First-principles data

## CuAu-type In₀.₅Ga₀.₅As
r2SCAN meta-GGA results
magnetization M: 0.0 μB per atom

## trirutile MgSb₂O₆
HSE06 hybrid DFT results
calculated minimum direct band gap: 3.20 eV
experiment: band gap 4.05 eV (powder, UV-vis diffuse reflectance)

## (110) BaSnS₂ surface (P2₁/c)
r2SCAN meta-GGA results
γ_surf: 0.3 J/m²

## La₇Ge₃ (P6₃mc)
r2SCAN meta-GGA results
largest atom-resolved magnetic moment: 0.30 μB
saturation magnetisation μ_0M_s: 0.00 T
abs(P(E_F)): 0.00 %
E(lowest non-FM order) − E(FM): -169 meV per magnetic atom

## Ba3Sn2 (R-3), (11-20) surface
r2SCAN meta-GGA results
γ_surf: 0.5 J/m²

## (311̄) Ag₆In surface (C2/m)
RPBE results
E_ad of H using RPBE: 0.27 eV
E_ad of S using RPBE: -0.29 eV
hydrogen adsorption energy minus sulfur adsorption energy calculated with the RPBE functional: 0.56 eV

## ordered Sc₀.₁₂₅Ga₀.₈₇₅N (Cm), neutral N monovacancy (VN), N-rich
r2SCAN meta-GGA results
defect formation energy: 3.5 eV

## MnIr₅ (C2/m)
r2SCAN meta-GGA results
G-modulus: 192 GPa
Young's modulus of elasticity: 478 GPa